Mo4WRu3 (space group I4/mmm); SevenNet-l3i5 (machine-learned potential) (remark: without LO-TO splitting); highest-frequency Γ mode without LO–TO splitting: 211 cm⁻¹
AgGeSb (space group P63mc); r2SCAN-L; formation enthalpy: 0.24 eV per atom
hexagonal-diamond germanium, uniaxially strained by -1% along [1-100]; DFT-LDA; atomic volume: 22.6 Å³ per atom; vs experiment: unstrained Ge (Fd-3m): volume = 22.64 Å³/atom (298 K, diffraction)
Zr4N (space group Pm-3m); DFT (r2SCAN); theoretical electronic band gap: 0.00 eV
BaMgS2O8 (space group R-3); DFT (PBEsol); electron effective mass m*: 0.49 m0
Sc4Ru3Ir (space group Im-3m); PET-OMAD-S (machine-learned potential); formation enthalpy: -0.65 eV per atom
ordered Ge0.25Si0.75 (space group P-6m2); DFT-LDA; theoretical lowest direct band-gap energy E_dir: 0.691 eV
Sr3MgIn2 (space group P4/mmm); PET-OMat-S (machine-learned potential); c44: 25.38 GPa; νH: 0.220; polycrystalline longitudinal sound velocity: 3.472 km/s; polycrystalline shear wave velocity: 2.080 km/s; Debye temperature ΘD from the average sound velocity: 210.0 K
scandium vanadate (space group Cmcm); DFT (PBEsol); atomic volume: 12.9 Å³ per atom; vs experiment: ScVO4 (I41/amd): volume = 11.72 Å³/atom (diffraction)
NbMoCN (space group R3m); WC; density of states within about 0.2 eV of the Fermi energy: 0.392 states/eV per atom; average vF: 5.140 10⁵ m/s
CdHg2Zn3Se6 (space group P3m1); PET-MAD-S 1.6+D3(BJ) (machine-learned potential); formation enthalpy: -0.61 eV per atom
Fe4Pt5 (space group I4/mmm); r2SCAN+rVV10; theoretical electronic band gap: 0.00 eV
Ti3WAl2 (space group P-3m1); DFT (r2SCAN) (remark: without LO-TO splitting); highest-frequency Γ mode without LO–TO splitting: 381 cm⁻¹
Cd2Hg4STe5 (space group P3m1), +1% uniaxial strain along [1-100]; PBE0 (remark: doubtful); theoretical electronic band gap: 0.45 eV
Ag2TeF6 (space group R-3); r2SCAN+D3(BJ); formation enthalpy: -1.65 eV per atom
ordered Sc0.75Ga0.25N (space group Pmmm); revPBE0; theoretical electronic band gap: 2.37 eV